Simulation summary

Heusler LiNi₂Ge (Fm3̄m) was studied in DFT (r2SCAN), where its volume equals 11.1 Å³/atom. In experiments on LiIrAl2 (Fm-3m), the volume is 13.54 Å³/atom (diffraction). Within DFT-PBEsol, LiIrAl₂ (Fm3̄m) is found to have a volume of 13.5 Å³/atom. When Re (P63/mmc) at ambient pressure is measured, the volume is 14.71 Å³/atom (diffraction). Within LAK, hcp Re (P63/mmc) (at 4 GPa) is found to have a volume of 14.8 Å³/atom. PtCu₃ (Pm3̄m) (at a pressure of 12 GPa) was studied in DFT (r2SCAN), where its volume equals 11.8 Å³/atom. Within GFN1-xTB (tight binding), In₂GaN₃ (P3̄m1) (+3% biaxial strain parallel to (0001)) is found to have a volume of 13.5 Å³/atom. ordered Sc₀.₅Al₀.₅N (P3m1) was studied in rev-vdW-DF2, where its volume equals 12.4 Å³/atom. Within DFT-PBE, VZr₂CN₂ (P3m1) is found to have a volume of 11.2 Å³/atom. Within PET-OMAD-S (machine-learned potential), TiAlN (I4̄m2) is found to have a volume of 11.6 Å³/atom.